Computed values

* Hg2SO4 (P2/c): r2SCAN cohesive energy 3.20 eV/atom
* B1 HoN: vdW-DF3-opt2 ΔH_f -2.0 eV/atom [lab value: formation enthalpy -356 kJ/mol, or -1.84 eV/atom (rock salt)]
* Rb2ZrF6 (P-3m1): optB88-vdW calculated band gap 6.9 eV
* Li2WO3(TeO3) (P21/c), using the r²SCAN-relaxed structure: r2SCAN with independent particles and HSE06's gap, where absorption reaches 1 per μm calculated E_g^opt 4.98 eV
* Cs2Hg3I8 (Cm): r2SCAN ΔH_f -0.8 eV/atom
* rocksalt SrO (Fm-3m), using the r²SCAN-relaxed structure: diffusion Monte Carlo cohesive energy 5.21 eV/atom [lab value: cohesive energy 5.205 eV per atom]
* antifluorite Li2S: revPBE ΔH_f -1.3 eV/atom [lab value: formation enthalpy -441.4 kJ/mol (298 K)]
* α-SnS (Pnma): r2SCANh lattice parameter a 11.385 Å, b lattice parameter 3.954 Å, lattice parameter c 4.536 Å [lab value: a = 11.4, b = 4.091, c = 4.21 Å (diffraction, on the paper's own axes)]
* NaLuS2 (R-3m): HSE06+D3 lattice parameter a 3.839 Å, lattice parameter c 19.333 Å [lab value: a = 3.891, c = 19.85 Å (300 K, diffraction)]
* AlH3 (R-3c): rev-vdW-DF2 ΔH_f -0.1 eV/atom [lab value: formation enthalpy -11 kJ/mol]
* layered LiVO2 (R-3m): HSEsol V/N 9 Å³ per atom
* SbAs (R3m): B3LYP (remark: it relaxed far from the starting structure) V/N 63 Å³ per atom [lab value: SbAs (R-3m): volume 25.35 Å³/atom (diffraction)]
* CdCr2S4 thiospinel: r2SCAN0 net magnetization 0.9 μB/atom [lab value: saturation moment per atom 0.8286 μB (single crystal, 4.5 K, SQUID magnetometry at 1 T)]
* LiBa4Ga5Se12 (P-421c): rev-vdW-DF2 lattice parameter a 13.678 Å, lattice parameter c 6.534 Å [lab value: a = 13.591, c = 6.515 Å (93 K, diffraction)]
* Tl2BiP2S7 (C2/c): optB86b-vdW ΔH_f -0.4 eV/atom
* Sn2Ta2O7 (Fd-3m): RPBE lattice parameter a 10.800 Å [lab value: a = 10.475 Å (pyrochlore, powder)]